First-principles data

According to SCAN, cubic CaVO3 [Pm-3m] (remark: doubtful) has a magnetization M of 0.2 μ_B/atom.
According to DFT (PBE), TaTiC₂ [P4/mmm] has a cell volume per atom of 11 Å³/atom.
According to PBE+D3(BJ), quartz (silica) [P3₁21] (+2% biaxial strain in the (0001) plane) has a cell volume per atom of 13 Å³/atom. As measured, unstrained SiO2 (P3221) has a volume of 12.55 Å³/atom (diffraction).
According to r2SCAN meta-GGA, wurtzite aluminum nitride [P6₃mc] (-4.5% uniaxial strain along [11-20]) has a calculated Eg of 4.8 eV. In the lab, unstrained AlN (wurtzite, P63mc) shows a band gap of 6.2 eV (298 K).
At the DFT (PBEsol) level, PbZrO₃ (lead zirconate) [Pm3̄m] (at 5 GPa) shows a compression modulus of 191 GPa. Measurements on PbZrO3 (Pbam) at ambient pressure find a bulk modulus of 102 GPa.
At the SevenNet-0 (machine-learned potential) level, Hg2SeTe [R-3m] shows an E_form of -0.1 eV per atom.
According to DFT (PBEsol), Al₂PtRh [P4/mmm] has an elastic stiffness constant C44 of 100.4 GPa, a directionally averaged bare plasma frequency of 6.330 eV, an intraband plasma energy for polarisation parallel to the basal plane of 7.116 eV, a Drude plasma energy ħω_p along the c axis of 4.352 eV, a ⟨ρλ⟩ (orientational average) of 9.831 10⁻¹⁶ Ω m² and a ρλ figure of merit for basal-plane transport of 7.589 10⁻¹⁶ Ω m².
At the MACE-MPA-0 (machine-learned potential) level, La4CuAlO8 [C2/m] shows a cell volume per atom of 14 Å³/atom.